{"compound": "NbPt₃", "space_group": "P2₁/m", "system": "P = 10 GPa", "observed": "NbPt3 (P21/m) at ambient pressure: volume = 15.35 Å³/atom (diffraction)", "method": "r2SCAN", "atomic volume [Å³ per atom]": 15}
{"compound": "Na₃ClBr₂", "space_group": "P3̄m1", "method": "HSE06", "second-order elastic constant C33 [GPa]": 36.45, "second-order elastic constant C44 [GPa]": 14.66, "isotropic Poisson ratio (VRH)": 0.252, "longitudinal wave speed cL in a polycrystal [km/s]": 3.683, "polycrystalline shear wave velocity [km/s]": 2.122, "Debye temperature from elastic constants [K]": 238.6}
{"compound": "BeCd₂Te₃", "space_group": "Cmc2₁", "system": "with the lattice vectors of BeHg₂Te₃", "method": "PBEsol+D3", "calculated bandgap energy [eV]": 1.3}
{"compound": "Ge₇Se₆Te", "space_group": "C2/m", "method": "GAM", "calculated direct gap Eg,dir [eV]": 0.541}
{"compound": "Hg₅Be₂Te₇", "space_group": "R3̄m", "method": "PET-OMat-S (machine-learned potential)", "remark": "without LO-TO splitting", "highest optical phonon frequency at Γ [cm⁻¹]": 284}
{"compound": "Pd5Ag2Se", "space_group": "I4mm", "method": "HSE06", "atomic volume [Å³ per atom]": 16}
{"compound": "Sn2GeTe6", "space_group": "R-3", "method": "r2SCAN", "remark": "doubtful", "DOS within ~0.2 eV of EF [states/eV per atom]": 0.494}
{"compound": "As₂SO₂", "space_group": "C2", "system": "(001) plane strained biaxially by +4.5%", "method": "HSE06+D3", "largest O–ligand distance in the first coordination shell [Å]": 1.807, "out-of-plane strain ε⊥ for the (001) orientation [%]": -1.244}